Computed values

TiRuO₄ (space group P4̄2₁m, #113)
functional: DFT-PBE
unit-cell edge length a: 4.665 Å
unit-cell parameter c: 5.879 Å
volumetric mass density: 5.528 g/cc
average nearest-neighbor distance ⟨dNN⟩: 1.946 Å
shortest interatomic contact: 1.945 Å

corundum-type indium sulfide
functional: DFT-PBEsol
unit-cell edge length a: 6.574 Å
unit-cell parameter c: 17.61 Å
measured: a = 6.561, c = 17.57 Å (diffraction)

SrAgAs (space group P6₃/mmc, #194)
functional: DFT-r2SCAN
unit-cell edge length a: 4.537 Å
unit-cell parameter c: 8.387 Å
measured: a = 4.529 Å (X-ray diffraction)

AlBAs₂ (space group R3m, #160)
functional: DFT-PBE
unit-cell edge length a: 3.718 Å
unit-cell parameter c: 18.74 Å
volumetric mass density: 4.166 g/cc
average nearest-neighbor distance ⟨dNN⟩: 2.199 Å
shortest interatomic contact: 2.087 Å

molybdenum disulfide, P substitutional on S in a sheet, 1 in 24
functional: DFT-r2SCAN
unit-cell edge length a: 3.196 Å
thickness excluding van der Waals radii: 3.095 Å
mean distance between the dopant and its 3 nearest neighbours: 2.403 Å
areal strain based on area per atom: 0.799 %

Cu₄Al (space group R3̄m, #166)
functional: DFT-PBE
unit-cell edge length a: 2.661 Å
unit-cell parameter c: 31.08 Å
volumetric mass density: 7.350 g/cc
average nearest-neighbor distance ⟨dNN⟩: 2.571 Å
shortest interatomic contact: 2.557 Å

KLaTi2O6 (space group P4/mmm), N substituting for O (site 2 of 3), 16.7% N
functional: DFT (LDA)
unit-cell edge length a: 3.862 Å
unit-cell parameter c: 7.861 Å
mean distance between the dopant and its 2 nearest neighbours: 1.924 Å
relative change in mean atomic volume: 2.012 %

SnGeSSe (space group R3m, #160)
functional: DFT-PBEsol
unit-cell edge length a: 3.982 Å
unit-cell parameter c: 19.93 Å